Calculated properties

[HSE] ReB2-type RuB2 (P63/mmc, hexagonal), +2% [0001] uniaxial strain, lateral dimensions fixed (remark: without LO-TO splitting): top zone-centre optical mode = 697 cm^-1
[r²SCAN] Hg3SSe2 (P3m1, trigonal), -2.4% axial strain in the [11-20] direction (remark: without LO-TO splitting): top zone-centre optical mode = 268 cm^-1
[MACE-MPA-0 (machine-learned potential)] TaMo8 (I4/mmm, tetragonal), shear strain of +1.5% between the [001] and [100] directions (remark: without LO-TO splitting): top zone-centre optical mode = 258 cm^-1
[LDA] La2Ge2Se (R-3m, rhombohedral), shear strain of +2.25% between the [0001] and [11-20] directions (remark: without LO-TO splitting): top zone-centre optical mode = 197 cm^-1
[PET-OMAD-S (machine-learned potential)] ordered Hf0.5Zr0.5Al (Amm2, orthorhombic) (remark: without LO-TO splitting): top zone-centre optical mode = 387 cm^-1
[GGA-PBEsol] CaSc2Ni3 (P4/mmm) (remark: without LO-TO splitting): top zone-centre optical mode = 265 cm^-1
[MACE-MPA-0 (machine-learned potential)] Al4NP3 (P3m1) (remark: without LO-TO splitting): top zone-centre optical mode = 671 cm^-1
[GGA-PBEsol] Ba2ZrTiSe6 (Fm-3m) (remark: without LO-TO splitting): top zone-centre optical mode = 271 cm^-1
[PET-OMat-S (machine-learned potential)] MgSc2Pd3 (P4/mmm), +3.6% uniaxial strain along [110], other dimensions held (remark: without LO-TO splitting): top zone-centre optical mode = 254 cm^-1
[r²SCAN] InGeSbI6 (P312) (remark: without LO-TO splitting): top zone-centre optical mode = 149 cm^-1
[r2SCAN+D3(BJ)] ordered Hf3Te0.5Se1.5 (Amm2, orthorhombic), biaxial ε∥ = +1.5%, (001) plane (remark: without LO-TO splitting): top zone-centre optical mode = 204 cm^-1
[r²SCAN] CsH2I (Pmmn, orthorhombic) (remark: without LO-TO splitting): top zone-centre optical mode = 4347 cm^-1
[PET-OMat-S+D3(BJ) (machine-learned potential)] Cu2O (Pn-3m, cubic), shear strain of +3% between the [110] and [001] directions (remark: without LO-TO splitting): top zone-centre optical mode = 667 cm^-1 [experimental value: unstrained Cu2O (cuprite, Pn-3m): highest zone-centre phonon 605 cm⁻¹ (single crystal, infrared reflectance with Kramers-Kronig transformation)]
[PET-OMat-S (machine-learned potential)] kesterite Ag2ZnSnTe4, biaxial ε∥ = +0.75%, (001) plane (remark: without LO-TO splitting): top zone-centre optical mode = 167 cm^-1
[GGA-PBEsol] Ti3Ir2Pt (P4/mmm, tetragonal), biaxial ε∥ = -2.4%, (001) plane (remark: without LO-TO splitting): top zone-centre optical mode = 296 cm^-1
[HISS] ZrNbAs (I4/mmm), -1.6% biaxial strain in the (001) plane (remark: without LO-TO splitting): top zone-centre optical mode = 312 cm^-1
[GGA-PBEsol] 2H-AgAlO2 (remark: without LO-TO splitting): top zone-centre optical mode = 782 cm^-1 [experimental value: AgAlO2 (3-layer polytype, R-3m): highest zone-centre phonon 711 cm⁻¹ (powder, Raman)]
[GGA-PBEsol] Ag2SiS3 (Cc, monoclinic), -1% axial strain in the [010] direction (remark: without LO-TO splitting): top zone-centre optical mode = 563 cm^-1
[GGA-PBEsol] WRu2Ir (Cmcm, orthorhombic) (remark: without LO-TO splitting): top zone-centre optical mode = 248 cm^-1
[PET-OMat-S (machine-learned potential)] Hf4Nb4InGa (Cmmm) (remark: without LO-TO splitting): top zone-centre optical mode = 218 cm^-1
[HSE] CoAgTe4 (P2/m, monoclinic), P = 1 GPa (remark: without LO-TO splitting): top zone-centre optical mode = 260 cm^-1
[GGA-PBEsol] NaRhBr6 (R-3, rhombohedral) (remark: without LO-TO splitting): top zone-centre optical mode = 239 cm^-1
[GGA-PBEsol] InAl4N2P3 (R3m, rhombohedral), biaxial ε∥ = +3%, (10-10) plane (remark: without LO-TO splitting): top zone-centre optical mode = 662 cm^-1
[MACE-MPA-0 (machine-learned potential)] TiAu2 (I4/mmm, tetragonal), +2.4% (100) biaxial strain, out-of-plane dimension fixed (remark: without LO-TO splitting): top zone-centre optical mode = 179 cm^-1
[GGA-PBEsol] zinc blende CdS (F-43m, cubic) (remark: without LO-TO splitting): top zone-centre optical mode = 232 cm^-1 [experimental value: CdS (F-43m): highest zone-centre phonon 246 cm⁻¹ (film, 4.1 nm, 100 K, in situ resonant Raman)]
[GGA-PBEsol] Cr2AlB (P63/mmc, hexagonal), -1.6% axial strain in the [11-20] direction (remark: without LO-TO splitting): top zone-centre optical mode = 736 cm^-1
[r²SCAN] ordered InP0.125As0.875 (R3m, rhombohedral) (remark: without LO-TO splitting): top zone-centre optical mode = 317 cm^-1
[rVV10] WPtS2Se2 (C2/m) (remark: without LO-TO splitting): top zone-centre optical mode = 302 cm^-1
[GGA-PBEsol] TaNb3V2C3 (P3m1, trigonal) (remark: without LO-TO splitting): top zone-centre optical mode = 672 cm^-1
[MACE-MPA-0 (machine-learned potential)] B3AlPSb3 (R3m, rhombohedral) (remark: without LO-TO splitting): top zone-centre optical mode = 510 cm^-1
[GGA-PBEsol] ScAuCu (Cmcm, orthorhombic) (remark: without LO-TO splitting): top zone-centre optical mode = 247 cm^-1
[HSE] In3As2 (R-3m, rhombohedral) (remark: without LO-TO splitting): top zone-centre optical mode = 152 cm^-1